[DFT (PBEsol)] YSeF (space group C2/m): volume = 20.6 A^3/atom [experiment: YSeF (Pnma): volume = 21.28 Å³/atom (diffraction)]
[DFT-LDA] YCuOSe (space group P4/nmm): volume = 15.4 A^3/atom
[HSE06 hybrid DFT] Ru2Cu (space group R32): volume = 12.9 A^3/atom
[r2SCAN meta-GGA] GaAl3N2P2 (space group Cmm2): volume = 15.0 A^3/atom
[PET-MAD-S 1.6 (machine-learned potential)] LuMoO4Cl (space group P-1): volume = 16.7 A^3/atom
[LAK] HfTe (space group I41md): volume = 24.1 A^3/atom
[DFT (PBEsol)] rock-salt MgSe: volume = 20.2 A^3/atom
[DFT-LDA] open-framework Si (Si24) (space group Cmcm), +1.6% uniaxial strain along [010]: volume = 21.4 A^3/atom [experiment: unstrained Si (Fd-3m): volume = 20.02 Å³/atom (298 K, diffraction)]
[DFT (PBEsol)] NaScPb2O6 (space group R3), +1% biaxial strain in the (10-10) plane: volume = 13.5 A^3/atom
[r2SCAN meta-GGA] BeMg3S4 (space group Cm): volume = 20.4 A^3/atom
[r2SCAN+SOC] Zn2SnSiAs4 (space group I-42m), at 1 GPa: volume = 22.9 A^3/atom
[r2SCAN meta-GGA] HfTiBS (space group P-3m1): volume = 14.6 A^3/atom
[PET-OMAD-S (machine-learned potential)] HfW (space group Fd-3m): volume = 17.7 A^3/atom
[PET-OMat-S (machine-learned potential)] Cu2B2S3Se (space group C2), +2% biaxial strain in the (001) plane: volume = 15.3 A^3/atom
[HSE06 hybrid DFT] TiMoSi2C4 (space group P3m1), at 4 GPa: volume = 11.4 A^3/atom
[r2SCAN+SOC] Ag2CdSiS4 (space group I-42m): volume = 22.3 A^3/atom
[r2SCAN meta-GGA] MgHgO2 (space group Pmmn): volume = 12.4 A^3/atom
[DFT (PBEsol)] Cu2SiO4 (space group I-42d), +0.8% biaxial strain in the (001) plane (remark: doubtful): volume = 11.1 A^3/atom
[r2SCAN+rVV10] Zr3C (space group Immm): volume = 19.2 A^3/atom
[r2SCAN+rVV10+SOC] In4AlAs5 (space group R3m): volume = 27.0 A^3/atom
[DFT (PBEsol)] GaAl2PN2 (space group P3m1): volume = 13.3 A^3/atom
[DFT-LDA] rhombohedral ScCuO2: volume = 12.1 A^3/atom [experiment: volume = 12.75 Å³/atom (diffraction)]
[DFT (PBEsol)] Al3GaO4 (space group P1): volume = 14.9 A^3/atom
[EAM (force field)] AuAg4 (space group I4/m): volume = 16.9 A^3/atom
[PET-OMat-S (machine-learned potential)] Ta4GeSn3 (space group P-43m): volume = 29.6 A^3/atom
[HSE06 hybrid DFT] CuSnBi (space group P63mc), at 4 GPa (remark: doubtful: it relaxed to a cell whose proportions differ from the given one's by over 8%): volume = 23.3 A^3/atom
[PET-OMAD-S (machine-learned potential)] gamma-Ge3N4, -2% uniaxial strain along [001]: volume = 9.9 A^3/atom
[DFT-LDA] Cs2PdH4 (space group P4_2/mnm): volume = 21.8 A^3/atom
[r2SCAN meta-GGA] PtNi4Al5 (space group P4/mmm): volume = 12.3 A^3/atom
[LC-ωPBE] Ga6NP4As (space group R3): volume = 18.1 A^3/atom
[DFT-LDA] CaAg2Ga (space group R-3m): volume = 19.9 A^3/atom
[MS0] LuCuSi (space group P6_3mc): volume = 16.7 A^3/atom [experiment: LuCuSi (P63/mmc): volume = 17.33 Å³/atom (diffraction)]